Pt<sub>2</sub>In<sub>3</sub> [C2/m, #12] | HISS | electronic density of states near the Fermi level (within about 0.4 eV): 0.188 states/eV per atom
TiSb2P2 [Amm2] | HSE06 | electronic density of states near the Fermi level (within about 0.4 eV): 0.342 states/eV per atom | Voigt–Reuss–Hill shear modulus: 30.92 GPa | E<sub>VRH</sub>: 82.30 GPa | Γ-point frequency of the computational cell's topmost phonon branch: 335.6 cm-1 | isotropic Poisson ratio (VRH): 0.331 | longitudinal acoustic velocity (polycrystalline average): 4.691 km s⁻¹
MoN [P6<sub>3</sub>/mmc, #194], point defect Fe<sub>Mo</sub> (site 2 of 2), on 1 of 16 sublattice sites | BEEF-vdW | electronic density of states near the Fermi level (within about 0.4 eV): 0.437 states/eV per atom | spin polarization ratio near the Fermi energy: -0.37 % | net spin magnetization integrated over the cell: 3.718 Bohr magnetons | highest spin magnetic moment among all atomic sites: 3.090 Bohr magnetons
Co<sub>2</sub>Al [I4/mcm, #140] | PBEsol | electronic density of states near the Fermi level (within about 0.4 eV): 1.163 states/eV per atom | spin polarization ratio near the Fermi energy: -58.69 % | highest spin magnetic moment among all atomic sites: 1.122 Bohr magnetons
MgZrPdZn [F-43m, #216], neutral point defect Zr<sub>Mg</sub>, 32-atom simulation cell | OFR2 (remark: doubtful: the average over energy may be far from the value at the Fermi level itself, and can even change the other way) | electronic density of states near the Fermi level (within about 0.4 eV): 0.493 states/eV per atom
Ta<sub>4</sub>NiPt<sub>3</sub>Si<sub>4</sub> [P-43m, #215] | LDA | electronic density of states near the Fermi level (within about 0.4 eV): 0.881 states/eV per atom
Heusler Co2MnGa [Fm-3m], Pb substituting for Ga, 1 in 8 | r2SCAN | electronic density of states near the Fermi level (within about 0.4 eV): 0.787 states/eV per atom | spin polarization ratio near the Fermi energy: 0.77 % | highest spin magnetic moment among all atomic sites: 3.175 Bohr magnetons
Zr<sub>2</sub>Ti<sub>5</sub>NiSi<sub>8</sub> [Pm, #6] | mTASK | electronic density of states near the Fermi level (within about 0.4 eV): 0.446 states/eV per atom
Sb8Te3 [C2/m], S substituting for Te (6-fold site), 1 in 9 | rVV10 (remark: doubtful) | electronic density of states near the Fermi level (within about 0.4 eV): 0.199 states/eV per atom
Ti<sub>2</sub>In<sub>2</sub>AgAl<sub>3</sub> [Pmmm, #47] | r²SCAN-L | electronic density of states near the Fermi level (within about 0.4 eV): 0.417 states/eV per atom
Ti<sub>2</sub>Sn<sub>3</sub>Se<sub>10</sub> [C2/m, #12] | r²SCAN+D3(BJ) | electronic density of states near the Fermi level (within about 0.4 eV): 0.242 states/eV per atom
CaMg<sub>8</sub>Al<sub>4</sub> [C2/m, #12], neutral point defect Mg<sub>i</sub>, 26-atom simulation cell | HSE12s | electronic density of states near the Fermi level (within about 0.4 eV): 0.345 states/eV per atom
La<sub>2</sub>Sc<sub>2</sub>In<sub>2</sub>O [I4/mmm, #139] | HISS | electronic density of states near the Fermi level (within about 0.4 eV): 0.319 states/eV per atom
K2MgCoH6 [P-3], neutral Li interstitial, 30-atom cell | HSE06 | electronic density of states near the Fermi level (within about 0.4 eV): 0.193 states/eV per atom
Mo<sub>2</sub>IrRh<sub>5</sub> [Amm2, #38], neutral point defect V<sub>Rh</sub> (site 3 of 3), 32-atom simulation cell | HISS | electronic density of states near the Fermi level (within about 0.4 eV): 0.537 states/eV per atom
Sr<sub>3</sub>MgHf<sub>2</sub>Zr<sub>2</sub>Sb<sub>8</sub> [C2/m, #12] | r2SCAN (remark: doubtful) | electronic density of states near the Fermi level (within about 0.4 eV): 0.217 states/eV per atom
Mg5PdIn [P4/mmm], Ag substituting for In, 1 in 4 | HSE06 | electronic density of states near the Fermi level (within about 0.4 eV): 0.332 states/eV per atom
D022 TaPd<sub>3</sub> [I4/mmm, #139] | PBEsol | electronic density of states near the Fermi level (within about 0.4 eV): 0.392 states/eV per atom
V2MoB6 [P6/mmm], neutral V vacancy, 54-atom cell | HSE06 | electronic density of states near the Fermi level (within about 0.4 eV): 0.288 states/eV per atom
TmBi<sub>2</sub>O<sub>4</sub>Cl [P4/mmm, #123], point defect S<sub>Cl</sub>, on 1 of 4 sublattice sites | PBEsol | electronic density of states near the Fermi level (within about 0.4 eV): 0.755 states/eV per atom | spin polarization ratio near the Fermi energy: -83.30 % | net spin magnetization integrated over the cell: 8.961 Bohr magnetons | highest spin magnetic moment among all atomic sites: 1.874 Bohr magnetons
TiTaC [R3m, #160], point defect Hf<sub>Ta</sub> (site 1 of 2), on 1 of 8 sublattice sites | HSE06 | electronic density of states near the Fermi level (within about 0.4 eV): 0.423 states/eV per atom
NbW<sub>3</sub>Se<sub>6</sub>Te<sub>2</sub> [P3m1, #156], point defect S<sub>Te</sub> (site 1 of 2), on 1 of 8 sublattice sites | optB88-vdW | electronic density of states near the Fermi level (within about 0.4 eV): 0.272 states/eV per atom
Ti6MnIn2 [P-62m], Zn substituting for In, 1 in 6 | PBEsol | electronic density of states near the Fermi level (within about 0.4 eV): 1.181 states/eV per atom
YScAsSe [R3m, #160] | HSE06 | electronic density of states near the Fermi level (within about 0.4 eV): 0.410 states/eV per atom
MgTa<sub>3</sub>B<sub>8</sub> [P6/mmm, #191] | MVS | electronic density of states near the Fermi level (within about 0.4 eV): 0.223 states/eV per atom
CrPdAu<sub>2</sub> [P4/mmm, #123], neutral point defect V<sub>Pd</sub>, 32-atom simulation cell | PBEsol | electronic density of states near the Fermi level (within about 0.4 eV): 0.676 states/eV per atom | spin polarization ratio near the Fermi energy: 77.27 % | net spin magnetization integrated over the cell: 33.17 Bohr magnetons | highest spin magnetic moment among all atomic sites: 3.617 Bohr magnetons
WV2O6 [P42/mnm] | SOGGA | electronic density of states near the Fermi level (within about 0.4 eV): 0.515 states/eV per atom | spin polarization ratio near the Fermi energy: 76.19 % | highest spin magnetic moment among all atomic sites: 1.691 Bohr magnetons; vs lab value: ordered moment = 0.9 μB (for V, neutron powder diffraction)
ZrV<sub>2</sub>N [P4/nmm, #129] | PBEsol | electronic density of states near the Fermi level (within about 0.4 eV): 0.826 states/eV per atom
Zr<sub>2</sub>PtNi<sub>2</sub> [P4/mbm, #127] | BEEF-vdW | electronic density of states near the Fermi level (within about 0.4 eV): 0.715 states/eV per atom
Mg<sub>3</sub>Ga [R-3m, #166] | r2SCAN | electronic density of states near the Fermi level (within about 0.4 eV): 0.352 states/eV per atom
NbMoSeTe3 [P3m1], neutral F interstitial, 24-atom cell | r²SCAN+rVV10 (remark: doubtful) | electronic density of states near the Fermi level (within about 0.4 eV): 0.351 states/eV per atom | net spin magnetization integrated over the cell: 2.292 Bohr magnetons | highest spin magnetic moment among all atomic sites: 0.340 Bohr magnetons
YSc2O4 [Cmcm] | r²SCAN+D3(BJ)-ATM | electronic density of states near the Fermi level (within about 0.4 eV): 0.221 states/eV per atom